Formula & Space group & System & Theory & Remark & Result & experimental value \\
\hline
Ca3AsN & Pnma & - & r²SCAN & - & maximum eigenvalue of the hole effective-mass tensor 0.60 m_e; splitting between the top two valence bands at the VBM 0.03 eV; minimum energy separation to the next conduction band for states near the CBM 0.00 eV; minimum splitting between the top two valence bands near the VBM 0.00 eV; energy separation between the CBM and the opposite-spin conduction band edge 0.00 eV; magnitude of the exchange splitting of the valence band edge 0.00 eV & - \\
K2PtH2 & Fdd2 & - & r²SCAN & - & total magnetic moment per atom 0.00 μB/atom & - \\
HfTi2N2 & Cmmm, no. 65 & - & r²SCAN & - & formation energy per atom -1.46 eV per atom & - \\
Cs2S2O8 & C2/m, no. 12 & gap: G0W0 & the Bethe-Salpeter equation (on r2SCAN's bands) & - & S_1 exciton binding energy (BSE) 3.830 eV; E(first bright exciton) − E(S_1) 2020 meV; energy difference ΔE between the first non-dark singlet state and the lowest singlet state 1082 meV; total oscillator strength f_tot of the first bright exciton 0.12 per nm³; polarization-maximized oscillator strength of the lowest bright excitonic transition 0.3 per nm³; exciton singlet–triplet splitting 1088.6 meV & - \\
NaBrCl4 & P4/mbm, no. 127 & - & r²SCAN & - & atomic volume 26.9 Å^3/atom & - \\
low cristobalite (SiO2) & - & - & r²SCAN & - & formation energy per atom -3.02 eV per atom & formation enthalpy -909 kJ/mol (α-cristobalite, 298 K) \\
Ba2Bi2O5 & Pbam, no. 55 & - & r²SCAN & - & formation energy per atom -2.07 eV per atom & - \\
CdHSCl & Pmn21, no. 31 & - & r²SCAN & - & density 3.81 g cm⁻³ & - \\
B1 PbTe & - & - & r2SCAN+rVV10 & without LO-TO splitting & ω_max(Γ) 36 cm^-1 & highest zone-centre phonon 31.7 cm⁻¹ (a transverse optical mode, at 300 K) \\
Rb2MgTiO4 & Cc, no. 9 & - & r2SCAN+rVV10 & - & total magnetic moment per atom 0.00 μB/atom & - \\
MgTi3ON3 & P4/mmm, no. 123 & - & r²SCAN & - & total magnetic moment per atom 0.00 μB/atom & - \\
MgSn & P4/mmm & - & PBEsol & - & density 5.12 g cm⁻³; total DOS at the Fermi energy 0.42 per eV per atom & - \\